{"formula": "Ca2MgS3(11-20) surface", "sg": "P-3m1, #164", "case": "film 9.7 angstroms in thickness", "xc": "r2SCAN+rVV10", "electron affinity [eV]": 2.17}
{"formula": "LaCuO3(010) surface", "sg": "Ama2, #40", "case": "film 6.3 angstroms in thickness", "xc": "r2SCAN+rVV10", "electron affinity [eV]": 3.95}
{"formula": "ZrSe2", "sg": "P-6m2, #187", "case": "2D sheet, 1-layer-thick film", "observed": "ZrSe2 (P-3m1): electron affinity = 5.02 eV ((001) face, photoemission threshold minus known band gap)", "xc": "DFT-LDA", "electron affinity [eV]": 5.83}
{"formula": "K2Na2HgAs2(11-20) surface", "sg": "R-3m, #166", "case": "film 8.0 angstroms in thickness", "xc": "BLYP", "electron affinity [eV]": 1.87}
{"formula": "CdTe", "sg": "Pnma", "case": "(001) surface, 7.7 Å film", "observed": "CdTe (zinc blende, F-43m): electron affinity = 4.28 eV (300 K)", "xc": "HSE", "remark": "doubtful: the cells may differ in a second way, such as a distortion that only some of them made, so their differences needn't come from the stated change", "electron affinity [eV]": 3.78}
{"formula": "OsTe2(010) surface", "sg": "Pnnm, #58", "case": "film 16.0 angstroms in thickness", "xc": "HSE", "electron affinity [eV]": 4.73}
{"formula": "NaAgC2(110) surface", "sg": "P4/mmm, #123", "case": "film 13.1 angstroms in thickness", "xc": "GGA-PBEsol", "electron affinity [eV]": 3.99}
{"formula": "ordered SnS0.5Se1.5", "sg": "P-1, #2", "case": "2D sheet, 1-layer-thick film", "xc": "HSE06+D3", "electron affinity [eV]": 5.03}
{"formula": "Hg2Zn3S2Te3(010) surface", "sg": "Imm2, #44", "case": "film 4.2 angstroms in thickness", "xc": "r²SCAN", "electron affinity [eV]": 3.54}
{"formula": "Ag2InGaTe4(100) surface", "sg": "I-42m, #121", "case": "film 9.4 angstroms in thickness", "xc": "HISS", "electron affinity [eV]": 3.96}
{"formula": "K2NiO2(110) surface", "sg": "I4/mmm, #139", "case": "film 11.1 angstroms in thickness", "xc": "r2SCAN+rVV10", "electron affinity [eV]": 2.56}
{"formula": "BeTlSbCl6", "sg": "P3, #143", "case": "2D sheet, 1-layer-thick film", "xc": "r2SCAN+rVV10", "remark": "doubtful", "electron affinity [eV]": 1.70}
{"formula": "Ga2Se5", "sg": "C2/m, #12", "case": "2D sheet, 1-layer-thick film", "xc": "HSE12s", "electron affinity [eV]": 3.73}
{"formula": "BaHfSe3(001) surface", "sg": "Cmcm, #63", "case": "film 10.4 angstroms in thickness", "xc": "GGA-PBEsol", "electron affinity [eV]": 3.61}
{"formula": "tetragonal BiOCl", "sg": "P4/nmm, #129", "case": "2D sheet, 2 layers thick", "xc": "DFT-LDA", "electron affinity [eV]": 5.15}
{"formula": "Ba2Ag2CoO2Se2(100) surface", "sg": "I4/mmm, #139", "case": "film 4.0 angstroms in thickness", "xc": "r²SCAN", "electron affinity [eV]": 2.23}
{"formula": "MgCdSSe", "sg": "Pmn21", "case": "(100) surface, 4.2 Å film", "xc": "r2SCAN+rVV10", "electron affinity [eV]": 3.33}
{"formula": "ordered Mg0.5Cd0.5Te(110) surface", "sg": "Pmc2_1, #26", "case": "film 15.8 angstroms in thickness", "xc": "GGA-PBEsol", "electron affinity [eV]": 3.86}
{"formula": "MgBiO3", "sg": "R-3", "case": "(11-20) surface, 11.1 Å film", "xc": "DFT-LDA", "electron affinity [eV]": 4.93}
{"formula": "Cd3S2Te(10-10) surface", "sg": "P6_3mc, #186", "case": "film 3.7 angstroms in thickness", "xc": "HSE", "electron affinity [eV]": 3.37}
{"formula": "ordered Ga0.5Al0.5P(11-20) surface", "sg": "R-3m, #166", "case": "film 9.6 angstroms in thickness", "xc": "HSE", "electron affinity [eV]": 4.08}
{"formula": "RbVO3(010) surface", "sg": "Pbcm, #57", "case": "film 17.0 angstroms in thickness", "xc": "GGA-PBEsol", "electron affinity [eV]": 3.43}
{"formula": "Tl2ReBr6", "sg": "C2/m, #12", "case": "2D sheet, 1-layer-thick film", "xc": "DFT-LDA", "remark": "not the ground state", "electron affinity [eV]": 5.19}
{"formula": "RbNaTlBi(11-20) surface", "sg": "R3m, #160", "case": "film 7.9 angstroms in thickness", "xc": "DFT-LDA", "electron affinity [eV]": 2.48}
{"formula": "α-TeO2", "sg": "P41212", "case": "(101) surface, 12.2 Å film", "xc": "HISS", "electron affinity [eV]": 3.00}
{"formula": "Hf3PtSe8", "sg": "C2/m, #12", "case": "2D sheet, 1-layer-thick film", "xc": "HISS", "electron affinity [eV]": 4.54}
{"formula": "BiF3", "sg": "Cmcm", "case": "(001) surface, 10.9 Å film", "xc": "r2SCAN+D4+SOC", "electron affinity [eV]": 4.22}
{"formula": "FrZnBi(11-20) surface", "sg": "P-6m2, #187", "case": "film 4.7 angstroms in thickness", "xc": "GGA-PBEsol", "electron affinity [eV]": 2.24}
{"formula": "ordered Sc2S2.5Se0.5(010) surface", "sg": "C2/m, #12", "case": "film 5.5 angstroms in thickness", "xc": "HSE", "electron affinity [eV]": 4.19}
{"formula": "BaTa2O6(10-11) surface", "sg": "P-31m, #162", "case": "film 10.7 angstroms in thickness", "xc": "r²SCAN", "electron affinity [eV]": 2.47}
{"formula": "In4GaAs2Sb3(100) surface", "sg": "Imm2, #44", "case": "film 6.7 angstroms in thickness", "xc": "mTASK", "electron affinity [eV]": 3.77}
{"formula": "Cs2UBr6(111) surface", "sg": "Fm-3m, #225", "case": "film 12.7 angstroms in thickness", "xc": "GGA-PBEsol", "electron affinity [eV]": 3.97}